According to TPSS, L10 TaIr has an average volume per atom of 16 Å^3/atom. Experimentally, TaIr (Pmma) has a volume of 15.47 Å³/atom (diffraction).
At the HSE06 level, NbMo₂Al (P4/mmm, tetragonal) shows an enthalpy of formation of -0.1 eV per atom.
At the PBEsol level, RbKBa₂P₂ (P4̄m2, tetragonal) (2 + 2 superlattice) shows an average volume per atom of 37 Å^3/atom.
According to r2SCAN, Nb₅RuSiGe (Pmm2, orthorhombic) (1 + 1 superlattice) has an average nearest-neighbor distance around Si (CN = 12) of 2.819 angstrom.
At the rev-vdW-DF2 level, Fe2CuCo2NiCd2 (P-4m2) (remark: doubtful: it includes the strain energy of another functional's geometry) shows an enthalpy of formation of 0.2 eV per atom.
At the r2SCAN level, K₂BiSbS₂Te₂ (Pm, monoclinic) (3 + 3 superlattice) (remark: doubtful: it includes the strain energy of another functional's geometry) shows an enthalpy of formation of -0.7 eV per atom.
According to PET-MAD-S 1.6 (machine-learned potential), Ba₂Au₂GaSn (P2₁/c, monoclinic) (2 + 2 superlattice) has an average volume per atom of 28 Å^3/atom.
At the LDA level, a sheet of GeSb2Se4 (two layers, parallel, Se over Ge) (remark: doubtful: the k-mesh, or the interpolation on it, may be too coarse) shows an electron work function of 5.7 eV.
At the MACE-MPA-0 (machine-learned potential) level, Nb₅V₅Cr₂ (Pmma, orthorhombic) (2 + 2 superlattice) shows a bulk modulus K of 189 GPa.
At the TASK level, LiCuAl₂Se₄ (I4̄, tetragonal) shows a calculated VBM–CBM gap of 3.1 eV.
At the r2SCAN level, a freestanding sheet of Mn₂SSe₂ (remark: doubtful: it includes the strain energy of another functional's geometry) shows an enthalpy of formation of -0.8 eV per atom.
According to r2SCAN+D3(BJ), GeSSe (C2/m) has an average nearest-neighbor distance around Ge (CN = 4) of 2.298 angstrom.
According to OFR2, MgZnSi (P42/mmc) (1 + 1 superlattice) has a calculated VBM–CBM gap of 0.0 eV.
At the r2SCAN+D3(BJ) level, HfZrSSe₃ (Pm, monoclinic) shows a calculated VBM–CBM gap of 0.8 eV.
At the LDA level, CsRbH₂Te₂ (Pm, monoclinic) (1 + 1 superlattice) shows a directionally averaged hole effective mass (harmonic mean) of 0.704 mₑ.
At the WC level, titanium disulfide (I4̄2d, tetragonal) shows an effective mass of electrons of 1.27 mₑ. Experiment gives TiS2 (C6 (CdI2 type), P-3m1) an electron mass of 1.5 m_e (9e+20 carriers per cm³, 298 K, n-type, slightly Ti-rich).
At the PET-OMat-S (machine-learned potential) level, TiTcNiAl (F4̄3m, cubic) shows an average volume per atom of 14 Å^3/atom.
According to PBEsol, NaBC (P63/mmc) has an effective mass of electrons of 0.40 mₑ.
According to mBEEF, TiMoS2Se2 (P3m1) (remark: doubtful: it includes the strain energy of another functional's geometry) has an enthalpy of formation of -0.9 eV per atom.
According to HSE06, TiCo2AsP (P3m1) (1 + 1 superlattice) (remark: doubtful: the average over energy may be far from the value at the Fermi level itself, and can even change the other way) has an average DOS within approximately ±0.4 eV of the Fermi level of 0.422 states/eV per atom.
According to PET-OMat-S (machine-learned potential), FeReAu₂Ga₄ (P2/m, monoclinic) (2 + 2 superlattice) has a modulus of rigidity (Hill average) of 32.79 GPa, a VRH-averaged elastic modulus E of 90.43 GPa, a Poisson's ratio νH in the Hill approximation of 0.379, a longitudinal acoustic velocity (polycrystalline average) of 3.761 km/s, a transverse sound velocity vt of the polycrystalline aggregate of 1.660 km/s and a Debye characteristic temperature from elastic data of 221.6 K.
At the HSE06 level, TiNb2 (Cmcm) shows an average DOS within approximately ±0.4 eV of the Fermi level of 1.071 states/eV per atom.
According to PBEsol+DMFT, B2 NiMn has a largest long-lived d-shell local moment in the paramagnetic state of 3.535 μ_B and a maximum short-time (τ = 0) d-shell moment of 3.685 μ_B.
At the HSE06 level, BaLi₂O₂ (I4₁/amd, tetragonal) shows a density ρ of 3.868 g/cc, an average nearest-neighbor distance ⟨dNN⟩ of 1.971 angstrom, an a of 5.575 angstrom, a c-axis lattice parameter of 10.12 angstrom and an average nearest-neighbor distance around Li (CN = 2) of 1.799 angstrom.